Computed values

[DFT (LDA)] romarchite (tin monoxide), -0.8% biaxial strain in the (001) plane: density of states N(E) averaged over approximately E_F ± 0.2 eV = 0.042 states/eV per atom
[DFT-r2SCAN] wurtzite SiGe in P63mc (remark: doubtful: it includes the strain energy of another functional's geometry): relative total energy (I-4m2 phase taken as zero) = -416.7 meV atom⁻¹
[DFT-PBE] ScBiSeTe2, freestanding sheet, +2.4% uniaxial strain along a shortest lattice vector: electron affinity (EA) = 4.68 eV
[DFT-PBE] AlGaBP3 in C2221, no. 20, +4.5% shear strain between [010] and [001]: hole effective mass m_h* harmonically averaged over directions = 0.352 mₑ, E_strain = 8.985 meV atom⁻¹, shear stress = 3.695 GPa
[DFT-r2SCAN] titanium tantalum vanadium carbide (Ti4Ta3VC8) in C2/m, no. 12, -1.2% uniaxial strain along [001]: maximum first-shell Ta–neighbour separation r_max = 2.198 Å, average lateral strain = 0.255 %
[HSE06@PBE] silica (SiO2) in I-4, no. 82: calculated lowest direct bandgap = 7.438 eV [experiment: SiO2 (P42/mnm): optical gap 8.75 eV (single crystal, 290 K, optical absorption threshold)]
[DFT (LDA)] indium aluminum gallium nitride (InAl4GaN6) in P3m1, no. 156: volumetric mass density = 4.678 g/cm^3, mean nearest-neighbor separation = 1.900 Å, unit-cell parameter a = 3.160 Å, cell length c = 15.45 Å, average first-shell bond length around the Ga site = 1.936 Å
[GFN1-xTB (tight binding)] Ga3P2As in P3m1, no. 156: volume per atom = 23.0 Å³/atom
[HSE06@PBE] villiaumite (sodium fluoride), -2% biaxial strain in the (001) plane: calculated lowest direct bandgap = 8.932 eV [experiment: unstrained NaF (Fm-3m): band gap 11.5 eV]
[DFT-PBE] NaLiTa2O4 in P-3m1, +1.6% biaxial strain in the (0001) plane: unit-cell parameter a = 2.988 Å, cell length c = 11.10 Å, volumetric mass density = 8.821 g/cm^3, mean nearest-neighbor separation = 2.190 Å, shortest Ta–X distance (X in the first shell) = 2.171 Å, maximum first-shell Ta–neighbour separation r_max = 2.175 Å
[DFT-HSE06] zinc germanium nitride (ZnGeN2) in P3m1, no. 156, +0.75% biaxial strain in the (0001) plane: calculated lowest direct bandgap = 0.451 eV [experiment: unstrained ZnGeN2 (Pna21): band gap 3.2 eV (powder, diffuse reflectance at room temperature)]
[DFT-PBEsol] rock salt indium nitride: volume per atom = 12.6 Å³/atom [experiment: InN (P63mc): volume 15.39 Å³/atom (diffraction)]